Simulation summary

At the HSE06@PBE level, SrZnSeTe (R3m, rhombohedral) shows a calculated direct gap E_g,dir of 1.993 eV.
At the PET-MAD-S 1.6 (machine-learned potential) level, CdHgSe2 (P3m1) (+1% biaxial strain in the (0001) plane) shows a volume per atom of 30 Å3/atom.
At the r2SCAN level, rock salt RbF (Fm-3m, cubic) shows a volume per atom of 22 Å3/atom. When it is measured, the volume is 22.43 Å³/atom (diffraction).
At the r2SCAN+D3(BJ) level, Ga4TeSe2S (P3m1, trigonal) shows a CBM effective mass of 0.16 m0.
According to r2SCAN, WGeSi (C2/m) has a volume per atom of 14 Å3/atom.
At the PBEsol level, BaNiSe2 (R-3m, rhombohedral) (+2% (0001) biaxial strain) shows a lattice constant a of 4.170 Å, a lattice parameter c of 19.08 Å, a D_calc of 6.139 g/cm³, a mean nearest-neighbour (NN) spacing of 2.783 Å, a shortest bond length from Ni to its first coordination sphere of 2.654 Å and a d_max from Ni to its first coordination shell of 2.654 Å.
At the PBEsol level, Ge2SnTiO6 (P4mm, tetragonal) shows a hole eff. mass (directional harmonic avg.) of 0.735 m0.
According to PBEsol, GeSi3 (R3m, rhombohedral) (P = 2 GPa) has a wavenumber of the lowest-lying optical phonon at the Brillouin zone centre (negative if imaginary) of 84.74 cm⁻¹.
According to PBE+D3(BJ), 2H-WSe2 (+0.5% (0001) biaxial strain) (remark: without LO-TO splitting) has a highest phonon wavenumber at q = 0 (without LO–TO splitting) of 304 cm⁻¹. Experiment gives unstrained WSe2 (P63/mmc) a highest zone-centre phonon of 310 cm⁻¹ (resonant Raman scattering).
At the PBE level, Ca2FePtAs2 (Pmc21, orthorhombic) shows a net spin moment of 0.0 μB/atom.
At the LAK level, phosgenite-type Pb2CO3Br2 (P = 7.5 GPa) shows a CBM effective mass of 0.53 m0.
According to r2SCAN, rock salt CsF (Fm-3m, cubic) (P = 4 GPa) has a hole eff. mass (directional harmonic avg.) of 1.585 m0.
At the LDA level, YSn3 (Pm-3m, cubic) shows a volume per atom of 24 Å3/atom.
At the LDA level, SnPbSeTe (P21/m) shows a calculated VBM–CBM gap of 0.0 eV.
According to PET-OMat-S (machine-learned potential), GaAlAsSb (P3m1, trigonal) has a formation energy per atom of -0.3 eV/atom.
At the optB88-vdW level, MgCdSnGeO6 (R3, rhombohedral) (-3% (0001) biaxial strain) shows a CBM effective mass of 0.25 m0.